We ran DFT-HSE06 on orthorhombic GeSe₂ [#43] (under +1.8% shear between [100] and [010]) and found that its calculated electronic band gap is 2.54 eV. Experimentally, unstrained GeSe2 (amorphous) has an optical gap of 2.2 eV (optical absorption). When monoclinic InAl₅P₂Sb₄ [#8] is calculated with mBJ, the calculated direct band gap is 0.927 eV. When orthorhombic AlO [#44] ((010) in-plane biaxial strain of -3%) is calculated with DFT-HSE06 (remark: doubtful), the me* is 0.62 m0. When Mg8SSe7 [P3m1] is calculated with DFT-r2SCAN, the me* is 0.23 m0. We ran rigid-ion Morse (force field) on orthorhombic Ca₃Ti₂O₇ [#36] (+1.5% (001) biaxial strain, out-of-plane dimension fixed) and found that its E(ε) − E(0) is 6.055 meV atom⁻¹ and its mean in-plane stress σ∥ (positive = tensile) is 5.194 GPa. We ran DFT-r2SCAN on tetragonal SrTa₇O₉ [#123] and found that its elastic stiffness constant C33 is 408.5 GPa, its elastic stiffness constant C44 is 106.4 GPa, its Voigt-Reuss-Hill Poisson ratio ν_VRH is 0.249, its longitudinal sound velocity vl (polycrystalline) is 6.063 km s⁻¹, its S-wave velocity of the polycrystalline material is 3.503 km s⁻¹ and its elastic Debye temperature θD is 497.2 K. When hexagonal CaCuPH [#186] is calculated with DFT-HSE06, the calculated electronic band gap is 0.00 eV. We ran N12 on orthorhombic Bi₂O₂Se [#71] (same cell size and shape as Bi₂O₂S) (remark: doubtful) and found that its reciprocal of the direction-averaged inverse hole effective mass is 0.617 m0. In experiments on unstrained Bi2O2Se (I4/mmm), the hole mass is 2.41 m_e (single crystal, longitudinal, ARPES). When tetragonal CoNiCu₃Al₅ [#99] is calculated with DFT-r2SCAN, the volume per atom is 12.3 Å3/atom. We ran r²SCAN+D3(BJ) on monoclinic Se₃Te₂ [#9] (+3.6% (001) biaxial strain, out-of-plane dimension fixed) and found that its me* is 0.48 m0. When monoclinic ordered Hg₀.₂Zn₀.₈S₀.₄Te₀.₆ [#8] is calculated with PET-OMAD-S (machine-learned potential), the lowest optical phonon frequency at Γ (imaginary shown as negative) is 27.86 cm^-1. We ran DFT (LDA) on 4Hb-TaS₂ [#194] (+1.5% (0001) biaxial strain, out-of-plane dimension fixed) and found that its electronic density of states near the Fermi level (within about 0.4 eV) is 0.550 states/eV per atom. When trigonal ordered In₀.₅Al₀.₅P₀.₅Sb₀.₅ [#156] is calculated with DFT-r2SCAN, the elastic stiffness constant C33 is 131.1 GPa, the elastic stiffness constant C44 is 25.30 GPa, the Voigt-Reuss-Hill Poisson ratio ν_VRH is 0.274, the empirical-model Hv is 4.877 GPa, the longitudinal sound velocity vl (polycrystalline) is 4.834 km s⁻¹ and the S-wave velocity of the polycrystalline material is 2.696 km s⁻¹. When Hf3Cr2C2N3 [I4mm] is calculated with DFT (LDA), the electronic density of states near the Fermi level (within about 0.2 eV) is 0.406 states/eV per atom, the spin polarisation of the electronic states near the Fermi level is 44.74 % and the largest local magnetic moment (spin contribution) is 2.834 Bohr magnetons. When MgScTi4Co6 [I4/mmm] (at 15 GPa) is calculated with DFT-PBEsol, the volume per atom is 12.1 Å3/atom. We ran DFT-r2SCAN on rhombohedral RuAuF₆ [#148] (remark: doubtful: it includes the strain energy of another functional's geometry) and found that its E_f is -1.60 eV/atom.